{"formula": "MgZn3O4", "sg": "P3m1", "xc": "r2SCAN+D3(BJ)-ATM", "calculated minimum vertical band gap [eV]": 1.694, "measured": "MgZn3O4 (alloy, P63mc): band gap 3.83 eV (film, optical absorption)"}
{"formula": "HfZrNb2S8", "sg": "C2/m", "xc": "r2SCAN", "mean atomic volume [Å³ per atom]": 21.6}
{"formula": "Au2CdGeO4", "sg": "P-3m1", "xc": "r2SCAN", "remark": "doubtful: it includes the strain energy of another functional's geometry", "formation energy [eV/atom]": -0.54}
{"formula": "orthorhombic BaTiO3", "xc": "PBE", "mean atomic volume [Å³ per atom]": 13.7, "measured": "volume 12.87 Å³/atom (diffraction)"}
{"formula": "Mg2ZrHfO6", "sg": "P4/mmm", "xc": "r2SCAN", "remark": "doubtful", "mh* (harmonic average over directions) [m₀]": 1.813}
{"formula": "Ru3Ir", "sg": "Pmm2", "xc": "SevenNet-0 (machine-learned potential)", "mean atomic volume [Å³ per atom]": 14.1}
{"formula": "AgLiNb2O6", "sg": "R3", "case": "using the NaLiNb2O6 cell parameters", "xc": "optB88-vdW", "calculated VBM–CBM gap [eV]": 2.02}
{"formula": "β-Ge3N4", "sg": "P6_3/m", "case": "-0.8% uniaxial strain parallel to [0001]", "xc": "PBE", "static dielectric constant κ": 10.3, "measured": "Ge3N4 (phase not stated): static permittivity 6.5 (film)"}